Formula	Symmetry	System	observed	Method	Volume [Å³ per atom]
Ca2TaCo4Si3	P-4m2	-	-	hybrid DFT (HSE06)	15
antiperovskite Ca3SnO	Pm-3m	pressurized to 2 GPa	Ca3SnO (Pm-3m) at ambient pressure: volume 22.59 Å³/atom (diffraction)	r2SCAN+D3(BJ)	21
VPt3	Pmmn	-	VPt3 (Pm-3m): volume 14.59 Å³/atom (diffraction)	DFT-PBEsol	14
TiCu3	Fm-3m	-	-	DFT (r2SCAN)	13